Calculated properties

formula & symmetry & functional & result & experimental value \\
\hline
silver chromate & Fddd & r²SCAN & V/N 13.8 Å³/atom & Ag2CrO4 (Pnma): volume 13.99 Å³/atom (diffraction) \\
SnH$_6$C$_2$P$_2$O$_6$ & P6$_3$ & r2SCAN+rVV10 & heat of formation -1.27 eV atom⁻¹ & - \\
Sc$_2$Co$_3$Ga & P6$_3$/mmc & r²SCAN & V/N 14.6 Å³/atom & - \\
NaLi$_2$Mg$_6$Ga$_3$Te$_{12}$ & I-42m & HSE06 & calculated energy gap including spin-orbit interaction 2.46 eV & - \\
rock-salt lanthanum phosphide & Fm-3m & r²SCAN & V/N 28.0 Å³/atom & volume 27.18 Å³/atom (diffraction) \\
Sc2Hf2ZrN5 & I4/mmm & r²SCAN & heat of formation -2.06 eV atom⁻¹ & - \\
Mo$_3$RhPt$_2$ & Pmma & PBEsol & G-modulus 169 GPa; Young's modulus E 429 GPa & - \\
W3BC & Cmcm & r²SCAN & G-modulus 173 GPa; Young's modulus E 447 GPa & - \\
Ac$_2$Te$_3$O$_{12}$ & C2/c & HSE06 & V/N 16.4 Å³/atom & - \\
Zr$_3$FeSb$_3$ (010) surface & Cmc2$_1$ & r²SCAN & workfunction 4.43 eV & - \\
ErTmAu2 & P21/m & r²SCAN & bulk modulus K 97 GPa & - \\
ThCr2Si2-type LaCo$_2$Si$_2$ & - & r²SCAN & maximum local moment m$_{max}$ 0.77 μ_B; magnetic polarization J 0.00 T; spin polarization ratio at the Fermi energy (absolute value) 0.00 %; energy of the lowest non-ferromagnetic order relative to the ferromagnetic state -11 meV per magnetic atom & - \\